Simulation summary

Sc2Ge4InGaTe10 [P3m1] / r2SCAN+rVV10 / ΔE_f -0.5 eV atom⁻¹
Ti2CN (11-20) surface [R-3m], 9.0 Å thick / WC (remark: doubtful: it includes the strain energy of another functional's geometry) / surface formation energy 3.6 J m-2
ZrHfSi2O8 [I-4m2], Zr_Si^× (site 1 of 2), periodic cell with 36 atoms / DFT-PBE / calculated largest gap near E_F 4.663 eV / calculated energy separation between the highest filled and lowest empty states 4.663 eV
L10 ZnPt [P4/mmm] / DFT-PBE / lattice constant a 2.875 angstrom / cell length c 3.538 angstrom / calculated density 14.79 g cm⁻³ / mean nearest-neighbour (NN) spacing 2.695 angstrom / minimum nearest-neighbour distance 2.695 angstrom [lab value: a = 2.864, c = 3.51 Å (diffraction)]